Computed values

Crystal  Symmetry  experiment  Method  Result
Sr2BiVO6  Cmc21  -  DD-r2SCANH with spin-orbit coupling  energy by which the lowest direct gap exceeds the band gap with the DD-r2SCANH functional 0.01 eV
PbLaSbO₆  P312  -  DFT (r2SCAN)  r2SCAN-calculated ε_inf 4.09
Lu-Pt-Zn compound Lu₂PtZn  Fm3̄m  -  DFT (r2SCAN)  density 12.62 g/cm^3; energy relative to the most stable decomposition products 14 meV/atom; cohesive energy (E_coh) 4.84 eV per atom; density of states at the Fermi level 0.41 per eV per atom
Be₁₀P₂Se₇  P3m1  -  hybrid DFT (HSE06)  calculated smallest direct band-gap energy E_g,dir 2.70 eV
TeO₂  P2₁/c  TeO2 (phase not stated): refractive index = 2.35 (visible); TeO2 (tellurite, Pbca): size of the birefringence = 0.35 (single crystal, at 671 nm)  r2SCAN, of the electrons alone  optical birefringence 0.457; refractive index (RI) 1.923
magnesium gallium bismuth telluride (MgGaBi₃Te)  P3̄m1  -  rev-vdW-DF2  density 7.07 g/cm^3; energy relative to the most stable decomposition products 105 meV/atom; density of states at the Fermi level 0.14 per eV per atom
Dy(OH)₂Cl  P2₁/m  -  rev-vdW-DF2  E_form -2.23 eV per atom
cesium gold oxide (CsAuO)  I4/mmm  -  G0W0 with spin-orbit coupling  calculated electronic band gap 2.83 eV
indium telluride (InTe₂)  P3̄m1  -  r2SCAN+rVV10  E_form -0.24 eV per atom
lithium tantalum molybdenum oxide (LiTaMoO₆)  R3  -  DFT (r2SCAN)  magnetic moment per atom 0.00 μB/atom
beta-Ag₂HgI₄  -  -  DFT (r2SCAN)  electron DOS mass 0.29 mₑ; minimum directional electron effective mass 0.30 mₑ; largest principal value of the conduction-band effective mass tensor 0.32 mₑ; splitting between the lowest and next conduction bands at the conduction band minimum 2.31 eV; hole DOS mass 2.10 mₑ; smallest principal effective mass of holes 0.99 mₑ
Tl2S  P-3m1  volume = 28.71 Å³/atom (diffraction)  HSE06+D3  volume per atom 28.9 Å3/atom